NbSSe, free-standing 2D crystal, +0.75% in-plane uniaxial strain perpendicular to the shortest lattice vector
functional: GFN1-xTB (tight binding)
computed VBM–CBM gap: 0.0 eV

trirutile cobalt tantalate, +0.75% [100] uniaxial strain
functional: DFT (PBEsol)
computed VBM–CBM gap: 0.2 eV
experiment: unstrained CoTa2O6 (trirutile, P42/mnm): band gap = 3.22 eV (powder, UV-Vis diffuse reflectance)

Co2Ni2Cu [R3m]
functional: r2SCAN meta-GGA
computed VBM–CBM gap: 0.0 eV

Rb3TiF7 [P4/mbm]
functional: DFT (PBE)
computed VBM–CBM gap: 3.1 eV

Ba2OCl2 [Cmmm]
functional: RPBE
computed VBM–CBM gap: 3.1 eV

intermetallic RuCo [Pm-3m]
functional: PW91
computed VBM–CBM gap: 0.0 eV

intermetallic FeCoPtNi5 [P4/mmm], +1.2% [110] uniaxial strain
functional: DFT (PBE)
computed VBM–CBM gap: 0.0 eV

GaAl2P3 [P3m1]
functional: r2SCANh
computed VBM–CBM gap: 2.4 eV

Bi2Os2O7 pyrochlore, +1.5% (001) biaxial strain, out-of-plane dimension fixed
functional: HSE06 hybrid DFT
computed VBM–CBM gap: 0.0 eV

WMoS4 [C2/m], at 3 GPa
functional: HSE03
computed VBM–CBM gap: 1.0 eV
experiment: WMoS4 (alloy, P63/mmc) at ambient pressure: band gap = 1.4 eV (photoluminescence at ambient conditions)

wurtzite silicon carbide, +1.5% [1-100]/[0001] shear strain
functional: BLYP
computed VBM–CBM gap: 2.7 eV
experiment: unstrained SiC (2H, P63mc): band gap = 3.2 eV

niobium vanadium molybdenum sulfide (NbV2MoS6) [R3], (0001) in-plane biaxial strain of +0.5%
functional: BLYP
remark: doubtful: it relaxed to a cell whose proportions differ from the given one's by over 8%
computed VBM–CBM gap: 0.0 eV

GeSiS4 [I-4]
functional: GW (G₀W₀@PBE)
computed VBM–CBM gap: 3.9 eV

RbPb2PBr2 [P-6m2], (0001) in-plane biaxial strain of +1%
functional: HSE06@PBE
computed VBM–CBM gap: 0.5 eV

tungsten molybdenum selenide (WMo3Se12) [Pm]
functional: rVV10
computed VBM–CBM gap: 0.3 eV

hafnium zirconium titanium oxide (Hf2ZrTiO8) [I-42m], +2% [110] uniaxial strain
functional: HSE06 hybrid DFT
computed VBM–CBM gap: 5.0 eV